First-principles data

Within GGA-PBEsol, CsKNa2Hg4P4 (I4mm) is found to have an atomic volume of 26.1 Å3/atom. Within TPSS, L12 VPd<sub>3</sub> is found to have an atomic volume of 14.5 Å3/atom. Experiment gives VPd3 (I4/mmm) a volume of 14.34 Å³/atom (diffraction). TaPtTe5 (Cmcm) (+3% biaxial strain in the (010) plane) was studied in r²SCAN+D3(BJ), where its atomic volume equals 29.1 Å3/atom. Within PET-OMat-S (machine-learned potential), Nb3In (Pm-3n) is found to have an atomic volume of 19.0 Å3/atom. Experiment gives it a volume of 18.64 Å³/atom (diffraction). caesium lead iodide (Cmcm, orthorhombic) was studied in PET-OMAD-S (machine-learned potential), where its atomic volume equals 44.0 Å3/atom. In the lab, CsPbI3 (Pnma) shows a volume of 47.46 Å³/atom (295 K, diffraction). Within GGA-PBEsol, Sr2CaPBi (P4/mmm, no. 123) (under 3 GPa) is found to have an atomic volume of 32.4 Å3/atom. Within r²SCAN, Ag<sub>4</sub>Au<sub>4</sub>Al (Cm, monoclinic) is found to have an atomic volume of 17.1 Å3/atom. Hf<sub>6</sub>GaAs<sub>2</sub> (P3, trigonal) was studied in GGA-PBEsol, where its atomic volume equals 18.8 Å3/atom. CaCoNi2Ga4 (R-3m) (+0.75% biaxial strain in the (10-10) plane) was studied in MACE-MPA-0 (machine-learned potential), where its atomic volume equals 16.1 Å3/atom. Si<sub>3</sub>GeC<sub>2</sub> (Cmc2<sub>1</sub>, orthorhombic) (+0.5% uniaxial deformation along [100]) was studied in HSE, where its atomic volume equals 13.1 Å3/atom. Ti3InN (Pm-3m) (-2.4% uniaxial strain along [001]) was studied in MS-PBEl, where its atomic volume equals 14.8 Å3/atom. Within r²SCAN, Mg<sub>2</sub>ScWO<sub>6</sub> (R3, rhombohedral) (ordered R3 structure with 100% unlike-atom pairs) is found to have an atomic volume of 10.9 Å3/atom. Mn<sub>6</sub>Te<sub>5</sub>S (R3, rhombohedral) (+0.8% uniaxial deformation along [11-20]) was studied in HISS, where its atomic volume equals 24.2 Å3/atom. NpPt2Ge2 (I4/mmm) was studied in r²SCAN (remark: not the ground state; doubtful: it relaxed to a cell whose proportions differ from the given one's by over 8%), where its atomic volume equals 18.9 Å3/atom. diindium tritelluride (Fddd, orthorhombic) was studied in PET-OMat-S (machine-learned potential), where its atomic volume equals 33.7 Å3/atom. In the lab, In2Te3 (F-43m) shows a volume of 35.18 Å³/atom (diffraction). niobium metal (Pm-3n, cubic) was studied in SevenNet-l3i5 (machine-learned potential), where its atomic volume equals 18.8 Å3/atom. Measurements on Nb (Im-3m) find a volume of 18.56 Å³/atom (diffraction).